| Formula | Symmetry | Theory | Result | expt. |
|---|---|---|---|---|
| tr3-calcium disilicide | - | DFT-r2SCAN | density 2.374 g/cm3; mean nearest-neighbour (NN) spacing 2.640 Å; unit-cell edge length a 3.837 Å; unit cell dimension c 15.84 Å; mean Si-site bond distance (CN = 7) 2.806 Å | a = 3.825, c = 15.882 Å (3-layer polytype, powder X-ray diffraction); CaSi2 (C12, R-3m): density = 2.5 g/cm³ |
| monoclinic C4NbW2Zr | C2/m | MACE-MPA-0 (machine-learned potential) | frequency of the lowest Γ-point optical mode (negative values denote imaginary frequencies) 60.21 cm⁻¹ | - |
| monoclinic AuO2Pt | P2/m | mBEEF | N(E) within ~0.2 eV of E_F 0.324 states/eV per atom | - |
| rhombohedral AlIn5N7Y | R3m | DFT-PBEsol | mean atomic volume 12.2 Å^3/atom | - |